Simulation summary

When Tl4SnTe2Se in I4cm is calculated with r2SCAN, the atomic volume is 32.6 A^3/atom.
We ran r2SCAN+rVV10 on CrF3 in R-3c and found that its atomic volume is 11.3 A^3/atom.
When LiBaLuSe$_3$ in Cmcm is calculated with r2SCAN+rVV10, the atomic volume is 25.3 A^3/atom.
When Li$_2$BiSe$_2$Br in R3m is calculated with r2SCAN, the atomic volume is 25.5 A^3/atom.
We ran r2SCAN on marcasite-type RuSb$_2$ and found that its atomic volume is 21.5 A^3/atom. When it is measured, the volume is 21.05 Å³/atom (diffraction).
We ran r2SCAN+rVV10 on NaSH in P2$_1$/m and found that its atomic volume is 16.4 A^3/atom.
We ran r2SCAN+rVV10 on SrAu$_2$GeS$_4$ in I222 and found that its atomic volume is 23.6 A^3/atom.
When monoclinic Li$_2$ZrF$_6$ in P2$_1$/c is calculated with r2SCAN, the atomic volume is 10.6 A^3/atom. Experimentally, it has a volume of 10.71 Å³/atom (293 K, diffraction).